DFT results

| compound | symmetry | case | functional | remark | result | measured |
|---|---|---|---|---|---|---|
| TiVGe | Pnma | - | OFR2 | - | density of states within about 0.4 eV of the Fermi level 0.655 states/eV per atom | - |
| Cu6Zn5Ge | P2/m | - | LDA | doubtful: it includes the strain energy of another functional's geometry | formation energy -0.06 eV/atom | - |
| Cd4ZnTe5 | Cm | - | PBEsol | - | calculated widest gap near the Fermi level 0.709 eV; calculated gap between filled and empty levels 0.709 eV | Cd4ZnTe5 (alloy, F-43m): band gap 1.57 eV (300 K, optical transmission cut-on) |
| La2Ni2AsP | P-6m2 | (11-20) surface, slab thickness = 4.1 Å | PBEsol+DMFT | - | largest lasting moment of a d shell in the paramagnet 0.035 μB; largest instantaneous moment of a d shell 0.966 μB | - |
| SrBiVO5 | P-1 | Cl substituting for O (site 3 of 5), 1 in 20 | DD-r2SCANH | doubtful | calculated widest gap near the Fermi level 2.684 eV | - |
| cubic BaSnO3 | Pm-3m | substitutional cobalt impurity at the tin site (CoSn), 1/8 substitution | MS0 | - | net spin moment of the cell 1 μB; largest spin moment on one atom 0.330 μB | - |
| BaSr2Cu | R-3m | (11-20) surface, 4.3 Å film | HSE06 | doubtful: it includes the strain energy of another functional's geometry | surface energy 0.43 J/m2 | - |
| Au2Ag8In | C2/m | - | TM | doubtful: it includes the strain energy of another functional's geometry | formation energy -0.05 eV/atom | - |